compound & symmetry & case & theory & remark & result & experimental value \\
\hline
LaTaSbO$_6$ & P312, no. 149 & keeping the LaRuSbO$_6$ lattice & GGA-PBEsol & - & c$_{33}$ 162.4 GPa; c$_{44}$ 61.85 GPa; Poisson's ratio (Hill) 0.370; polycrystalline P-wave velocity 5.556 km/s; shear sound speed (polycrystalline) 2.527 km/s; elastic-constant Debye temperature T$_D$ 354.3 K & - \\
Fe$_8$RuNi & P3m1, no. 156 & - & r²SCAN & - & DOS near E$_F$ (about ±0.2 eV) 1.144 states/eV per atom; spin polarization near the Fermi level -64.58 %; maximum site-projected spin moment 2.907 Bohr magnetons & - \\
FeCo3Pd & P-1 & +0.5% uniaxial strain along [010] & r²SCAN & - & total magnetic moment per atom 1.7 Bohr magnetons per atom & - \\
RuIn$_2$ & P4/mmm, no. 123 & - & MACE-MPA-0 (machine-learned potential) & - & Hill-averaged shear modulus G$_H$ 51.63 GPa; Hill-averaged Young's modulus 130.4 GPa; Poisson's ratio (Hill) 0.262; polycrystalline P-wave velocity 4.352 km/s; shear sound speed (polycrystalline) 2.470 km/s; elastic-constant Debye temperature T$_D$ 293.4 K & - \\
SnTiF$_6$ & Fm-3m, no. 225 & - & LDA & - & bulk elastic modulus 67 GPa & - \\
CdBr$_3$ & C2, no. 5 & - & PET-OMat-S (machine-learned potential) & doubtful: it relaxed to a cell whose proportions differ from the given one's by over 8% & ΔH$_f$ -0.8 eV atom⁻¹ & - \\
InPd$_4$BiSb$_2$ & P1, no. 1 & - & HSE06 & - & DOS near E$_F$ (about ±0.4 eV) 0.339 states/eV per atom & - \\
C$_4$H$_{20}$Cl$_6$Ir$_2$O$_6$ & P-1, no. 2 & ε_[100] = -1.5%, uniaxial & rVV10 & doubtful & electron effective mass m* 3.42 mₑ & - \\
Rh5Co & P-3m1 & - & r²SCAN & doubtful & V/N 13 Å³/atom & - \\
Y3Co2Si3 & C2/m & - & MACE-MPA-0 (machine-learned potential) & - & frequency of the lowest Γ-point optical mode (negative values denote imaginary frequencies) 68.10 cm^-1 & - \\
W$_2$Ru$_7$Co & P3m1, no. 156 & sheared by +4.5% between the [1-100] and [0001] axes & HSE06 & doubtful: the cells may be in different spin or electronic states, so their differences needn't come from the stated change & DOS near E$_F$ (about ±0.2 eV) 0.665 states/eV per atom; spin polarization near the Fermi level 1.30 %; maximum site-projected spin moment 1.929 Bohr magnetons & - \\
K$_2$BaCd$_2$S$_4$ & C2/m, no. 12 & - & HSE06 & doubtful & harmonic mean of the directional hole effective masses 1.133 mₑ & - \\
Cu$_2$CrGeSe$_4$ & I-42m, no. 121 & +3% biaxial strain parallel to (001) & CHGNet 0.3.0 (machine-learned potential) & - & V/N 23 Å³/atom & - \\
HfZr$_3$Mo$_2$Si$_4$ & Immm, no. 71 & - & GGA-PBEsol & - & ΔH$_f$ -0.9 eV atom⁻¹ & - \\
C$_{14}$H$_8$N$_2$ & P2$_1$, no. 4 & at a pressure of 3 GPa & r2SCAN+rVV10 & doubtful: this method may have relaxed the cell to another structure than the given one & harmonic mean of the directional hole effective masses 1.790 mₑ & - \\
Cd$_2$Zn$_5$Te$_7$ & R3m, no. 160 & - & GGA-PBEsol & - & ΔH$_f$ -0.4 eV atom⁻¹ & - \\
HI3 & P21/m & at 1.5 GPa & sX-LDA & - & theoretical smallest valence-to-conduction band gap at the same k-point 0.981 eV & - \\
Fe3Ni2 & P4/mmm & - & rev-vdW-DF2 & - & total magnetic moment per atom 1.7 Bohr magnetons per atom & Fe0.6Ni0.4 (alloy, Fm-3m): saturation moment per atom = 1.8 μB (experimental value quoted from Swartzendruber et al.) \\
SrAuBi & P-6m2, no. 187 & - & GGA-PBEsol & - & V/N 30 Å³/atom & SrAuBi (P63/mmc): volume = 28.80 Å³/atom (diffraction) \\
VW$_3$ & Immm, no. 71 & -2.4% biaxial strain parallel to (010) & AM05 & - & DOS near E$_F$ (about ±0.2 eV) 0.410 states/eV per atom; average v$_F$ 7.162 10⁵ m/s & - \\
In$_3$Ga$_4$Sb$_4$As$_3$ & R3m, no. 160 & +3.6% biaxial strain parallel to (0001) & GGA-PBEsol & - & V/N 30 Å³/atom & - \\
Ga$_3$B$_3$As$_4$Sb$_2$ & P3m1, no. 156 & -3.6% biaxial strain parallel to (0001) & GGA-PBEsol & - & V/N 19 Å³/atom & - \\
TiWCo$_5$NiAl$_4$ & Pmmm, no. 47 & - & r²SCAN & - & DOS near E$_F$ (about ±0.4 eV) 0.686 states/eV per atom & - \\
Cu$_2$Al$_2$SeTe$_3$ & C2, no. 5 & - & SG4 & - & theoretical smallest valence-to-conduction band gap at the same k-point 0.948 eV & - \\
Co$_3$Si & P6$_3$/mmc, no. 194 & ε_[1-100] = -3%, uniaxial & GGA-PBEsol & - & V/N 10 Å³/atom & - \\
Bi$_2$Si$_2$O$_7$ & C2/m, no. 12 & +1% (001) biaxial strain, out-of-plane dimension fixed & LDA & - & electron effective mass m* 0.79 mₑ & - \\
B4SbAsP2 & Pm & - & HSE06 & - & lattice parameter a 5.815 Å; cell parameter along the b axis 3.340 Å; unit cell dimension c 11.09 Å; ρ$_{calc}$ 4.653 g cm⁻³; mean nearest-neighbour distance 2.005 Å; β angle of the conventional unit cell 90.07 ° & - \\
CrMoRu$_6$ & P-6m2, no. 187 & ε_[11-20] = +3%, uniaxial & TM & - & DOS near E$_F$ (about ±0.2 eV) 1.099 states/eV per atom & - \\
Ni2Te3 & R-3 & - & r2SCAN+rVV10 & - & V/N 21 Å³/atom & - \\
TaMoAuAl$_5$ & Pmm2, no. 25 & -0.5% biaxial strain parallel to (100) & TM & - & DOS near E$_F$ (about ±0.2 eV) 0.309 states/eV per atom & - \\
VPt$_4$Si$_5$ & P3m1, no. 156 & +2.4% biaxial strain parallel to (0001) & r2SCAN+SOC & - & theoretical band gap 0.0 eV & - \\
Rb$_3$TcO$_4$ & I-42m, no. 121 & ε_[100] = -2%, uniaxial & WC & doubtful & harmonic mean of the directional hole effective masses 6.589 mₑ & - \\